ClFe2P (P-4m2) by PET-OMat-S (machine-learned potential) → heat of formation 0.06 eV/atom
La4LuO12Sc3 (P-1) by GGA-PBEsol → harmonic mean of the directional hole effective masses 1.093 m_0
SiSn (R-3m) by LDA → single-crystal elastic constant C13 37.45 GPa, single-crystal elastic constant C33 130.4 GPa, single-crystal elastic constant C44 31.10 GPa, VRH Poisson's ratio 0.289, empirically predicted hardness HV 4.401 GPa, longitudinal sound velocity vl (polycrystalline) 4.555 km s⁻¹
Zr3Mo2N5 (R-3m), at 4 GPa by GGA-PBEsol → V/N 10.8 Å3/atom
rocksalt SrTe by HSE06@PBE → calculated band gap Eg 2.39 eV [lab value: smallest direct gap = 3.6 eV (optical spectroscopy)]
Li8O6V (R-3), +2.25% biaxial strain in the (0001) plane, other dimensions held by GGA-PBEsol → calculated band gap Eg 0.00 eV
AlNaO6Si2 jadeite by GGA-PBE → harmonic mean of the directional hole effective masses 2.703 m_0
cubic CsPbBr3 (Pm-3m) by PBEsol+D3(BJ) → electron effective mass 0.20 m_0
NiS (Cmc21) by GGA-PBEsol → V/N 15.3 Å3/atom [lab value: NiS (R3m): volume = 13.96 Å³/atom (diffraction)]
Co3Cu3FeW (P-4m2) by GGA-PBEsol → theoretical density 11.11 g/cc, average nearest-neighbor distance ⟨dNN⟩ 2.498 angstrom, a 3.546 angstrom, lattice parameter c 7.213 angstrom, mean W-site bond distance (CN = 12) 2.536 angstrom
Ag2AlCu (P4/mmm), at 16 GPa by MACE-MPA-0 (machine-learned potential) (remark: without LO-TO splitting) → highest optical phonon frequency at Γ 311 cm⁻¹
W2S3Se (Pmm2), +2% uniaxial strain along [001], other dimensions held by PBE+D3(BJ) → min. optical phonon freq. at Γ (imag. as negative) 26.48 cm⁻¹
Na2Se2Zn (Ibam), on the lattice of Na2ZnS2 by LDA → calculated direct band gap 2.217 eV [lab value: unstrained Na2Se2Zn (Ibam): band gap = 2.9 eV (powder, diffuse reflectance)]
CrNO4 (Cmcm) by SevenNet-0 (machine-learned potential) (remark: doubtful: it relaxed to a cell whose proportions differ from the given one's by over 8%) → Hill shear modulus 16.17 GPa, E_Hill 43.73 GPa, VRH Poisson's ratio 0.352, longitudinal sound velocity vl (polycrystalline) 4.881 km s⁻¹, polycrystalline shear wave velocity 2.333 km s⁻¹, θD^el 340.1 K
CdMg2O3 (Immm), -1.5% biaxial strain in the (001) plane by optB88-vdW (remark: doubtful) → harmonic mean of the directional hole effective masses 1.311 m_0
ordered InP0.2Sb0.8 (R3m) by PBE+D3 (remark: doubtful) → density of states within about 0.2 eV of the Fermi energy 0.047 states/eV per atom
MoS2, sheet by GGA-PBEsol → IP 5.94 eV
O2Sn (P6222), at 6 GPa by GGA-PBE → a 5.262 angstrom, lattice parameter c 7.307 angstrom, theoretical density 4.284 g/cc, average nearest-neighbor distance ⟨dNN⟩ 1.936 angstrom, minimum distance from Sn to any other atom 1.936 angstrom [lab value: O2Sn (tetragonal, hexagonal or orthorhombic) at ambient pressure: density = 6.95 g/cm³]
NbO6PbTi2 (R32) by SevenNet-l3i5 (machine-learned potential) → V/N 12.1 Å3/atom
GaInNSb (Pmc21), +1% uniaxial strain along [001] by r²SCAN → V/N 21.3 Å3/atom
FeMnW2 (P4/mmm) by PET-OMat-S (machine-learned potential) → Hill shear modulus 56.50 GPa, E_Hill 156.8 GPa, single-crystal elastic constant C11 274.1 GPa, single-crystal elastic constant C12 203.1 GPa, single-crystal elastic constant C13 222.9 GPa, single-crystal elastic constant C33 253.8 GPa
In2N3Y (Immm), +0.8% biaxial strain in the (001) plane by GGA-PBE → V/N 13.7 Å3/atom
GaAl4P5 (I-4m2), +1% biaxial strain in the (001) plane by GGA-PBE → relative change in the (001) interplanar spacing -0.962 %
CdZnTe2 (P-4m2), -1.2% biaxial strain in the (110) plane by PBE+D3(BJ) → harmonic mean of the directional hole effective masses 0.166 m_0, E_strained − E_unstrained 1.435 meV/atom, mean in-plane normal stress in the tension-positive convention -0.601 GPa
otavite (CCdO3) by GLLB-SC → harmonic mean of the directional hole effective masses 1.808 m_0
Se4SnZr, isolated sheet by GGA-PBE → min. optical phonon freq. at Γ (imag. as negative) 17.44 cm⁻¹
Pb2Sn4Se3Te3 (P2/m) by GGA-PBEsol → shortest Te nearest-neighbour distance 3.099 angstrom, longest Te–X distance (X = first-shell neighbor) 3.180 angstrom
Ba3O6RhV (C2/c) by PBE+U → maximum site-projected spin moment 1.860 Bohr magnetons
C2MoTi (P-3m1) by LDA → density of states within about 0.2 eV of the Fermi energy 0.509 states/eV per atom, Fermi velocity averaged over the Fermi surface 3.054 10⁵ m/s
ordered Hf0.25Ti0.75GeSi (C2) by r²SCAN → theoretical density 6.512 g/cc, average nearest-neighbor distance ⟨dNN⟩ 2.574 angstrom, a 8.508 angstrom, b-axis length 4.974 angstrom, lattice parameter c 8.736 angstrom, ∠(a, c) of the conventional cell 90.05 degrees
LaSi2TaO8 (I-4) by GGA-PBE → heat of formation -2.82 eV/atom
PdNi3Ge4 (Pm) by GGA-PBEsol → heat of formation -0.39 eV/atom